DFT results

## orthorhombic ZrSi3O8 [Cmmm, #65]
PBEsol results
calculated band gap: 2.85 eV

## trigonal ordered Cd0.25Zn0.75S [P3m1, #156], biaxially strained by +1.5% in the (0001) plane
PBEsol results
calculated band gap: 1.43 eV
observed: Cd0.25Zn0.75S (alloy, P63mc): band gap = 3.2 eV (film, optical absorption)

## hexagonal YScO3 (yttrium scandate) [P63/mmc, #194], biaxially strained by +2.4% in the (10-10) plane
HSE06 results
calculated band gap: 4.86 eV
observed: YScO3 (amorphous): band gap = 6.0 eV (film)

## trigonal MoSeTe [P-3m1, #164], (0001)-plane biaxial strain: -3.6%, cell clamped out of plane
HSE06@PBE results
calculated band gap: 0.78 eV